{"compound": "MgZn2O3", "space_group": "Imm2", "system": "+0.8% (001) biaxial strain", "expt.": "MgZn2O3 (alloy, P63mc): band gap = 3.99 eV (film, optical transmission)", "method": "LDA", "calculated band gap [eV]": 1.70}